DFT results

Crystal & Theory & Cell parameter a [Å] & ρ [g cm⁻³] & Mean nearest-neighbor separation [Å] & lab value \\
\hline
L12 VCo$_3$ & r2SCAN meta-GGA & 3.477 & 8.996 & 2.459 & a = 3.562 Å (polycrystal, X-ray diffraction) \\